Simulation summary

Task: estimate the DFT-HSE06 result for LaWB4 (space group Pbam, orthorhombic).
Answer: computed band gap 0.4 eV

Task: estimate the DD-RSH-CAM result for MgB4 (space group Pnma).
Answer: computed band gap 0.7 eV

Task: estimate the DFT-HSE06 result for CsIr3Te8 (space group C2/m, monoclinic).
Answer: computed band gap 0.0 eV

Q: What does DFT-HSE06 give for CaNiCo2O6 (space group C2/m, monoclinic)?
A: The computed band gap is 2.7 eV.

Q: What does DD-r2SCANH with spin-orbit coupling give for 1T-ZrSe2 (space group P-3m1)?
A: The computed band gap is 0.8 eV.
Measurements on it find a band gap of 1.18 eV.

Q: What does r2SCAN+rVV10 give for SbClF6 (space group C2/m, monoclinic)?
A: The computed band gap is 2.7 eV.

Q: What does DFT-r2SCAN give for Bi4Ru3IrO14 (space group R-3m, rhombohedral)?
A: The computed band gap is 0.0 eV.

Q: What does DFT-HSE06 give for Ba3Dy2Ag2O5Te2 (space group I4/mmm, tetragonal) (remark: 4f levels left out)?
A: The computed band gap is 2.6 eV.

Task: estimate the DFT-HSE06 result for Ag2NOF7 (space group P1, triclinic).
Answer: computed band gap 2.8 eV

Task: estimate the DFT-HSE06 result for TlH2PO4 (space group P-1, triclinic).
Answer: computed band gap 5.4 eV

Task: estimate the DFT-HSE06 result for K2CdBr2Cl2 (space group Ama2).
Answer: computed band gap 5.0 eV

Task: estimate the DFT-HSE06 result for ScHf2Ir2PtSnBiTe (space group Imm2, orthorhombic).
Answer: computed band gap 0.4 eV

Task: estimate the DFT-HSE06 result for NdO(OH) (space group P2_1, monoclinic) (remark: 4f levels left out).
Answer: computed band gap 5.5 eV

Q: What does DFT-PBEsol give for MgRu2B2 (space group P4/mbm, tetragonal)?
A: The computed band gap is 0.0 eV.

Q: What does DFT-PBEsol give for La6Al14Sn18Ge2Sb19 (space group P-3m1, trigonal)?
A: The computed band gap is 0.0 eV.

Q: What does r2SCAN+rVV10 give for Hg2Zn3Se5 (space group Imm2)?
A: The computed band gap is 0.6 eV.

Task: estimate the DFT-HSE06 result for KAgTa2Si4O14 (space group Pc, monoclinic).
Answer: computed band gap 5.5 eV

Q: What does B3LYP give for CaGe3Se4 (space group Cm, monoclinic)?
A: The computed band gap is 2.0 eV.

Q: What does r2SCANh give for Pb4La4Ti7O24 (space group P3, trigonal)?
A: The computed band gap is 3.1 eV.

Q: What does HSE06+D3 give for AlTeBr (space group Pbca)?
A: The computed band gap is 3.4 eV.

Q: What does DFT-HSE06 give for Sr3LaAl3O9 (space group R3c, rhombohedral)?
A: The computed band gap is 5.3 eV.

Q: What does DFT-r2SCAN give for Cs2YReN4 (space group Pmn2_1, orthorhombic)?
A: The computed band gap is 2.4 eV.

Q: What does DFT-r2SCAN give for KZnN (space group P6_3/mmc, hexagonal)?
A: The computed band gap is 0.1 eV.

Q: What does an optimally tuned hybrid with spin-orbit coupling give for ordered WBSe2.75S0.25 (space group P-3m1, trigonal)?
A: The computed band gap is 1.7 eV.